Simulation summary

With DFT-r2SCAN, we obtain for BaAgSb in P63/mmc a volumetric mass density of 6.38 g/cc, an E_hull (compound itself excluded from the hull) of -118 meV atom⁻¹ and an energy of cohesion of 3.42 eV per atom.
Calculations on Ba2ZrS4 in I4/mmm with DFT-r2SCAN yield a volumetric mass density of 4.18 g/cc and an energy of cohesion of 5.31 eV per atom.
With DFT-r2SCAN, we obtain for LiAlSiC2 in P3m1 a calculated smallest direct gap of 3.00 eV.
Calculations on Sr2CuTeO6 in I4/m with DFT-r2SCAN yield a volumetric mass density of 6.12 g/cc, an E_hull (compound itself excluded from the hull) of -5 meV atom⁻¹ and an energy of cohesion of 4.71 eV per atom.
Calculations on CsSnVSe4 in P21 with DFT-PBE yield an atomic volume of 35 A^3/atom.
With DFT (LDA), we obtain for H4O4Pb in #43 (compare: mixture) a LDA equilibrium volume of 8.04 A^3/atom and an E_form calculated within the LDA of -1.203 eV per atom.
Calculations on MnS4Zn3 in #156 with DFT-r2SCAN yield a ΔHf of -1.0 eV per atom.
With DFT-r2SCAN, we obtain for N3Nb2Ta4 in #12 an atomic volume of 13 A^3/atom.
With DFT-r2SCAN, we obtain for Be7I10Se2 in #21 an atomic volume of 28 A^3/atom.
Calculations on HfLi2O3 in #15 with DFT-r2SCAN yield an atomic volume of 10 A^3/atom.
Calculations on CoPdH2 in R-3m with DFT-r2SCAN yield a volumetric mass density of 8.39 g/cc, an E_hull (compound itself excluded from the hull) of 84 meV atom⁻¹, an energy of cohesion of 3.34 eV per atom and a DOS at the Fermi level of 0.22 per eV per atom.
Calculations on BeFO3P in #4 with r²SCAN+rVV10 yield a wavenumber of the strongest IR band of 992 cm⁻¹, an integrated intensity of the strongest infrared band of 432 km/mol per formula unit, a total integrated infrared absorption intensity per unit volume of 58.15 km/mol per Å³, a strongest IR peak intensity normalized to the sum of all IR intensities of 11 % and a maximum zone-center phonon frequency without the nonanalytic correction of 1240 cm⁻¹.
Calculations on CNaNpO5 in #31 with DFT-r2SCAN yield an atomic volume of 14 A^3/atom. Measurements on CNaNpO5 (Pmn21) find a volume of 14.16 Å³/atom (diffraction).
Calculations on half-Heusler BiNiY with DFT-r2SCAN yield a shear modulus of elasticity of 55 GPa and an elastic modulus of 136 GPa.
With DFT-r2SCAN, we obtain for KHSeO3 in P-1 a calculated energy gap of 4.8 eV.
Calculations on BaO8Ta2Th in #8 with the learned potential PET-MAD, at its own relaxed structure and not DFT's yield a MLIP-relaxed volume of 14.11 A^3/atom, a MLFF-predicted E_form after MLFF relaxation of -3.462 eV per atom and a ΔE_MLIP vs. competing phases (all phases MLIP-relaxed) of 48 meV atom⁻¹.